First-principles data

According to GFN1-xTB (tight binding), Mo$_{2}$WTaSe$_{8}$ [Pmm2, no. 25] (+2% biaxial strain in the (010) plane) has an electronic DOS in a window of about ±0.4 eV centered on the Fermi energy of 0.306 states/eV per atom, a total energy per atom referenced to zero strain of 8.122 meV per atom and an average of the two in-plane principal stresses (tension taken as positive) of 3.290 GPa.

At the PBE level, Li7MnAs4 [P-42m] shows an electronic DOS in a window of about ±0.4 eV centered on the Fermi energy of 0.256 states/eV per atom, a DOS spin polarization near E$_{F}$ of 72.16 % and a largest single-site spin moment (m$_{max}$) of 2.362 μB.

At the SCAN level, Sn$_{2}$NiAu [P3m1, no. 156] shows an electronic DOS in a window of about ±0.4 eV centered on the Fermi energy of 0.390 states/eV per atom.

At the r2SCAN level, NbO2 [C2/m] (remark: doubtful: the average over energy may be far from the value at the Fermi level itself, and can even change the other way) shows an electronic DOS in a window of about ±0.4 eV centered on the Fermi energy of 0.283 states/eV per atom.

According to PBEsol, Al$_{2}$Cu$_{6}$Nb$_{3}$Ti [P$\bar{3}$m1, no. 164] has an electronic DOS in a window of about ±0.4 eV centered on the Fermi energy of 0.718 states/eV per atom.

At the PBEsol level, CrPd3Co2O6 [C2/m] (+1.5% biaxial strain in the (001) plane) shows an electronic DOS in a window of about ±0.4 eV centered on the Fermi energy of 0.360 states/eV per atom, a DOS spin polarization near E$_{F}$ of 15.37 %, a largest single-site spin moment (m$_{max}$) of 2.190 μB, a total energy per atom referenced to zero strain of 4.749 meV per atom and an average of the two in-plane principal stresses (tension taken as positive) of 4.778 GPa.

At the PBEsol level, Mo$_{4}$WZrN$_{6}$ [P3m1, no. 156] (-1.2% uniaxial strain along [1-100]) shows an electronic DOS in a window of about ±0.4 eV centered on the Fermi energy of 0.413 states/eV per atom, a total energy per atom referenced to zero strain of 2.301 meV per atom and a σ (uniaxial, tension positive) of -5.876 GPa.

At the PBEsol level, AuAg8In2Sb [Amm2] (+0.8% biaxial strain in the (001) plane) shows an electronic DOS in a window of about ±0.4 eV centered on the Fermi energy of 0.292 states/eV per atom, a total energy per atom referenced to zero strain of 0.829 meV per atom and an average of the two in-plane principal stresses (tension taken as positive) of 0.888 GPa.

According to LDA, LiNa$_{5}$Se$_{6}$ [P$\bar{6}$2m, no. 189] (+1.6% uniaxial strain along [001]) has an electronic DOS in a window of about ±0.4 eV centered on the Fermi energy of 0.313 states/eV per atom.

At the PBE level, Ti$_{3}$NbHf$_{2}$C$_{6}$ [C2/m, no. 12] (-3.6% biaxial strain in the (001) plane) shows an electronic DOS in a window of about ±0.4 eV centered on the Fermi energy of 0.209 states/eV per atom, a total energy per atom referenced to zero strain of 60.68 meV per atom and an average of the two in-plane principal stresses (tension taken as positive) of -25.26 GPa.

At the PBE level, FeMg$_{6}$LiO$_{8}$ [P4/mmm, no. 123] shows an electronic DOS in a window of about ±0.4 eV centered on the Fermi energy of 0.171 states/eV per atom, a DOS spin polarization near E$_{F}$ of -37.35 % and a largest single-site spin moment (m$_{max}$) of 3.095 μB.

At the WC level, Sn$_{5}$Li$_{13}$ [P$\bar{3}$m1, no. 164] (at 9 GPa) shows an electronic DOS in a window of about ±0.4 eV centered on the Fermi energy of 0.165 states/eV per atom.

According to PBEsol, WMoIrO9 [P4mm] (at 3 GPa) (remark: doubtful: the average over energy may be far from the value at the Fermi level itself, and can even change the other way) has an electronic DOS in a window of about ±0.4 eV centered on the Fermi energy of 0.288 states/eV per atom.

At the PBE level, CoFe$_{3}$Li$_{4}$O$_{8}$ [R$\bar{3}$m, no. 166] (+1% uniaxial strain along [0001]) shows an electronic DOS in a window of about ±0.4 eV centered on the Fermi energy of 0.541 states/eV per atom, a DOS spin polarization near E$_{F}$ of 1.59 % and a largest single-site spin moment (m$_{max}$) of 3.710 μB.

At the rev-vdW-DF2+U level, Sr4Fe4O11 [Cmmm] (-3% uniaxial strain along [001]) shows an electronic DOS in a window of about ±0.4 eV centered on the Fermi energy of 0.078 states/eV per atom, a DOS spin polarization near E$_{F}$ of 76.25 % and a largest single-site spin moment (m$_{max}$) of 4.147 μB. Experiment gives unstrained Sr4Fe4O11 (orthorhombic oxygen-vacancy-ordered perovskite, Cmmm) an ordered moment of 3.55 μB (powder, for Fe, neutron diffraction).

According to PBE, VNaO$_{2}$ [C2/m, no. 12] has an electronic DOS in a window of about ±0.4 eV centered on the Fermi energy of 0.527 states/eV per atom and a largest single-site spin moment (m$_{max}$) of 1.405 μB. When it is measured, the ordered moment is 0.98 μB (powder, for V).

At the PBEsol level, Ti$_{2}$VHfO$_{8}$ [Cmm2, no. 35] (-1% biaxial strain in the (100) plane) (remark: doubtful: the average over energy may be far from the value at the Fermi level itself, and can even change the other way) shows an electronic DOS in a window of about ±0.4 eV centered on the Fermi energy of 0.283 states/eV per atom.

According to LDA, Zn$_{6}$B$_{2}$C$_{3}$O$_{3}$ [Pmm2, no. 25] has an electronic DOS in a window of about ±0.4 eV centered on the Fermi energy of 0.190 states/eV per atom.

According to PBEsol, Ni$_{5}$Ir$_{4}$Fe$_{2}$Mn [Pmmm, no. 47] has an electronic DOS in a window of about ±0.4 eV centered on the Fermi energy of 1.128 states/eV per atom, a DOS spin polarization near E$_{F}$ of 6.12 % and a largest single-site spin moment (m$_{max}$) of 2.746 μB.

At the AM05 level, NbGaCu$_{4}$O$_{8}$ [I$\bar{4}$m2, no. 119] shows an electronic DOS in a window of about ±0.4 eV centered on the Fermi energy of 0.335 states/eV per atom, a DOS spin polarization near E$_{F}$ of -16.31 % and a largest single-site spin moment (m$_{max}$) of 0.501 μB.

According to PBE, Ti$_{4}$ScHf$_{3}$Si$_{8}$ [Pm, no. 6] has an electronic DOS in a window of about ±0.4 eV centered on the Fermi energy of 0.398 states/eV per atom.

At the LDA level, VTa$_{2}$C$_{3}$ [C2/c, no. 15] (+2.25% shear strain between [100] and [010]) shows an electronic DOS in a window of about ±0.4 eV centered on the Fermi energy of 0.443 states/eV per atom.

At the PBEsol level, NbMoAl10 [R-3] shows an electronic DOS in a window of about ±0.4 eV centered on the Fermi energy of 0.222 states/eV per atom.

At the r2SCAN level, Hf$_{5}$C$_{5}$O$_{2}$ [C2/m, no. 12] shows an electronic DOS in a window of about ±0.4 eV centered on the Fermi energy of 0.131 states/eV per atom.

According to r2SCAN, InCuNi [P3m1, no. 156] (at 15 GPa) has an electronic DOS in a window of about ±0.4 eV centered on the Fermi energy of 0.439 states/eV per atom.

At the PBEsol level, Ru4CoNiAl6 [Cmmm] (+2% biaxial strain in the (001) plane, other dimensions held) (remark: doubtful) shows an electronic DOS in a window of about ±0.4 eV centered on the Fermi energy of 0.546 states/eV per atom, a DOS spin polarization near E$_{F}$ of -10.96 % and a largest single-site spin moment (m$_{max}$) of 0.360 μB.

According to PBEsol, FePt2Ni [Cmmm] has an electronic DOS in a window of about ±0.4 eV centered on the Fermi energy of 1.175 states/eV per atom and a largest single-site spin moment (m$_{max}$) of 2.946 μB.

According to PW91, Nb$_{2}$Ti$_{4}$C$_{3}$N$_{3}$ [Pm, no. 6] (+1.6% biaxial strain in the (001) plane) has an electronic DOS in a window of about ±0.4 eV centered on the Fermi energy of 0.345 states/eV per atom.

At the PBE+D3(BJ) level, NbW2MoS8 [Pmm2] shows an electronic DOS in a window of about ±0.4 eV centered on the Fermi energy of 0.240 states/eV per atom.

According to LAK, In$_{2}$Pt$_{3}$ [P6$_{3}$/mmc, no. 194] (-0.75% uniaxial strain along [0001]) (remark: doubtful) has an electronic DOS in a window of about ±0.4 eV centered on the Fermi energy of 0.223 states/eV per atom.

At the WC level, Ta2W3MoC6 [Cm] shows an electronic DOS in a window of about ±0.4 eV centered on the Fermi energy of 0.423 states/eV per atom.

According to r2SCAN, In$_{2}$Ag$_{9}$Au [Cmmm, no. 65] (+1.6% uniaxial strain along [100]) has an electronic DOS in a window of about ±0.4 eV centered on the Fermi energy of 0.282 states/eV per atom and a σ (uniaxial, tension positive) of 1.499 GPa.